We ran r2SCAN+rVV10 on hexagonal ordered Ga$_{0.25}$Al$_{0.75}$As (11-22) (space group P6$_3$mc, hexagonal) (remark: may be polar) and found that its surface formation energy is 1.13 J/m^2.

When PdPtBe4 (space group F222) is calculated with GGA-PBEsol, the electrical resistivity of a square nanowire 8 nm wide at room temperature (with SOC) is 27.2 μΩ·cm.

We ran HSE on hexagonal MgNb$_2$O$_4$ (space group P6$_3$/mmc, hexagonal) and found that its calculated energy gap is 2.06 eV.

We ran r²SCAN on the (201) surface of LuScH2O2 (space group P-4m2) and found that its surface formation energy is 1.07 J/m^2.

When the (101) surface of Ru2Al4Si (space group Pnma) is calculated with r²SCAN, the WF is 4.38 eV.

When the (120) surface of orthorhombic potassium metavanadate (KVO$_3$) (space group Pbcm, orthorhombic) is calculated with r2SCAN+U, the ionisation energy is 7.17 eV.

We ran r2SCAN, quasi-harmonic to first order on La2NiIr3 (space group R-3m) and found that its direction-averaged linear expansion coefficient α$_L$(300 K) computed with the r2SCAN functional is 9.6 ×10⁻⁶ K⁻¹, its mean linear CTE (300–1000 K, r2SCAN) is 9.9 ×10⁻⁶ K⁻¹, its Grüneisen γ (300 K, r²SCAN) is 2.12 and its (∂P/∂T)_V at room temperature (r2SCAN) is 4.73 MPa/K.

We ran HSE on triclinic Nb$_2$SiTe$_4$ (space group P-1, triclinic) and found that its calculated lowest direct bandgap is 0.63 eV.

We ran r²SCAN on orthorhombic ordered W$_{0.8125}$Mo$_{0.1875}$ (space group Amm2, orthorhombic) and found that its ρ is 17.52 g/cm3, its energy relative to the most stable decomposition products is 3 meV per atom, its E$_{coh}$ per atom is 7.53 eV per atom and its electronic density of states at the Fermi level N(E$_F$) is 0.38 per eV per atom.

Experiment gives HfGeTe (P4/nmm) a volume of 21.22 Å³/atom (diffraction). When tetragonal HfGeTe (space group P4/nmm, tetragonal) is calculated with r2SCAN+D4, the average volume per atom is 23.2 Å3/atom.

When monoclinic NbIr$_2$B$_2$ (space group Cc, monoclinic) is calculated with r2SCAN, with independent particles, the k (film, λ = 193 nm) is 2.24, the real part of the film's complex refractive index at 193 nm is 2.09 and the thickness needed to block 193 nm light to OD 3 is 47 nm.

When the (130) surface of TmFe4Si2 (space group Pnnm) is calculated with r²SCAN, the WF is 4.16 eV.